Computed values

PBEsol run on Mg4 O3 Se1 [Pm3̄m] finished: volume = 12.5 Å³ per atom
r2SCAN run on Si-III, 1.5 GPa finished: volume = 18.0 Å³ per atom [lab value: Si (Ia-3) at ambient pressure: volume 18.26 Å³/atom (diffraction)]